According to r2SCAN, ZnHf4N3 (No. 194) has a calculated band gap of 0.0 eV.
At the HSE06 level, lacunar spinel GaV4Se8 (No. 216) shows a calculated band gap of 0.0 eV. As measured, it has a band gap of 0.17 eV (cubic lacunar spinel, single crystal, 300 K, infrared reflectivity).